Compound & Space group & Case & experiment & Theory & Remark & Result \\
\hline
C$_{8}$H$_{12}$N$_{4}$ & P$\bar{1}$ & ε_[001] = -2.4%, uniaxial & unstrained C8H12N4 (P-1): volume 9.86 Å³/atom (183 K, diffraction) & rVV10 & - & volume 9.1 Å³/atom \\
Hf2TiO5 & Cmc21 & - & - & r²SCAN & - & largest spin moment on one atom 1.325 μB \\
K$_{4}$CdCl$_{6}$ (tetrapotassium cadmium hexachloride) & R$\bar{3}$c & biaxial ε$_{∥}$ = +3%, (0001) plane & - & evGW0@r²SCAN & - & calculated band gap 7.19 eV \\
Ti3Fe2Pd & P4/mmm & +1% biaxial strain in the (001) plane & - & r²SCAN & - & volume 13.8 Å³/atom \\
ScNiCuAl & P-3m1 & - & - & r²SCAN+rVV10 & - & density of states within about 0.2 eV of the Fermi level 0.566 states/eV per atom \\
TaNbInSi & P$\bar{3}$m1 & - & - & GGA-PBEsol & - & lowest optical phonon at the zone centre (negative if imaginary) 73.65 cm⁻¹ \\
ZrTiIr$_{4}$Cu$_{2}$ & P4/mmm & P = 4 GPa & - & GGA-PBEsol & - & volume 13.9 Å³/atom \\
Mg$_{5}$Sc$_{3}$ & Cmmm & - & - & r²SCAN & - & elastic Debye temperature 417.0 K \\
cementite-type trinickel carbide & - & - & Ni3C (R-3c): density 7.957 g/cm³ (298 K) & r²SCAN & - & density 8.576 g/cm³; mean distance to the nearest neighbour 1.921 Å; lattice constant a 4.899 Å; lattice constant b 6.711 Å; lattice constant c 4.431 Å; shortest distance from Ni to another atom 1.900 Å \\
LuBiAl$_{2}$O$_{6}$ & P4/mmm & - & - & GGA-PBEsol & - & volume 10.2 Å³/atom \\
BaRuO4 & I41/a & on the lattice of CaRuO4 & - & MS1 & - & largest spin moment on one atom 1.051 μB \\
Mg$_{2}$Al & Cmcm & - & - & EAM (force field) & - & bulk modulus 51 GPa \\
NaAlSiO4 & I-4 & - & - & GGA-PBEsol & - & mean electron mass 0.48 m_e \\
AsCl5 & C2/m & - & - & r²SCANh & - & calculated smallest direct gap 2.232 eV \\
AmAs & R$\bar{3}$m & - & - & HSE & not the ground state & density of states within about 0.4 eV of the Fermi level 0.785 states/eV per atom; largest spin moment on one atom 6.177 μB \\
LaCuSe$_{2}$ & P6$_{3}$/mmc & - & - & GGA-PBEsol & - & energy of formation -1.08 eV/atom \\
Pb$_{2}$FeTaO$_{6}$ (lead ferrotantalate) & P4/mmm & - & Pb2FeTaO6 (alloy, R3m): ordered moment 3.08 μB (for Fe, 10 K, neutron powder diffraction) & rMS-RPBEl & not the ground state & density of states within about 0.2 eV of the Fermi level 0.134 states/eV per atom; spin polarisation near the Fermi level -64.04 %; largest spin moment on one atom 3.984 μB \\
ScMnPd4 & F-43m & - & - & r²SCAN+rVV10 & - & density of states within about 0.2 eV of the Fermi level 0.488 states/eV per atom; spin polarisation near the Fermi level -19.78 %; largest spin moment on one atom 4.374 μB \\
Ta$_{3}$Tl$_{2}$S$_{6}$ & R32 & - & - & OFR2 & - & density of states within about 0.4 eV of the Fermi level 0.277 states/eV per atom \\
ScAg$_{2}$BiS$_{4}$ & P2/m & - & - & HSE & - & volume 21.0 Å³/atom \\
CsKCu$_{2}$C$_{4}$ & P4/mmm & - & - & mBEEF & - & calculated smallest direct gap 2.272 eV \\
Hf$_{2}$GeSiO$_{8}$ & P$\bar{4}$m2 & biaxial ε$_{∥}$ = +0.5%, (001) plane & - & PET-MAD-S 1.6+D3(BJ) (machine-learned potential) & - & volume 11.8 Å³/atom \\
YCuO$_{3}$ & Pm$\bar{3}$m & - & - & RPA@r²SCAN & - & energy of formation -1.99 eV/atom \\
Mg$_{2}$Ag$_{3}$Cd$_{3}$ & P$\bar{6}$m2 & ε_[1$\bar{1}$00] = +0.8%, uniaxial & - & PET-OMAD-S (machine-learned potential) & - & volume 18.4 Å³/atom \\
K4Cd4As2BiSb & I4mm & -3.6% biaxial strain in the (110) plane, other dimensions held & - & HSE & - & mean distance to the nearest neighbour 3.026 Å; shortest distance from K to its first shell of neighbours 3.395 Å; longest distance from K to its first shell of neighbours 3.768 Å \\
Hf$_{3}$Zr$_{3}$PdSb$_{2}$ & P$\bar{6}$2m & - & - & DFT-LDA & doubtful: it includes the strain energy of another functional's geometry & energy of formation -0.63 eV/atom \\
CaCo$_{5}$ & P6/mmm & +2.4% shear deformation between [11$\bar{2}$0] and [1$\bar{1}$00] & - & r²SCAN & doubtful: the cells may be in different spin or electronic states, so their differences needn't come from the stated change & density of states within about 0.2 eV of the Fermi level 0.948 states/eV per atom; spin polarisation near the Fermi level -78.63 %; largest spin moment on one atom 1.829 μB \\
VPb & P2$_{1}$3 & - & - & r²SCAN+SOC & - & volume 19.1 Å³/atom \\
V7Rh6 & R-3m & - & - & r²SCAN & doubtful & net moment 0.14 μB/atom \\
V$_{2}$Pt$_{3}$S$_{6}$Se$_{4}$ & P3m1 & - & - & r²SCAN+D3(BJ) & - & volume 19.4 Å³/atom \\
Pd$_{2}$NiSn$_{4}$ & C2/m & - & - & GGA-PBEsol & - & volume 19.7 Å³/atom \\
Fe3As2O8 & P-1 & -1% biaxial strain in the (001) plane & - & HSE & - & volume 12.7 Å³/atom \\